Crystal & Space group & Case & measured & Theory & D(E) averaged from about 0.2 eV below to about 0.2 eV above E$_F$ [states/eV per atom] & Spin polarization ratio near the Fermi energy [%] & Maximum local spin moment [μB] \\
\hline
tetragonal MnTe (manganese(II) telluride) & P4$_2$/mnm & on the lattice of ZnTe & unstrained MnTe (P63/mmc): ordered moment = 4.35 μB (single crystal, for Mn, single-crystal neutron diffraction at 90 K) & DFT-r2SCAN & 0.554 & -56.54 & 4.254 \\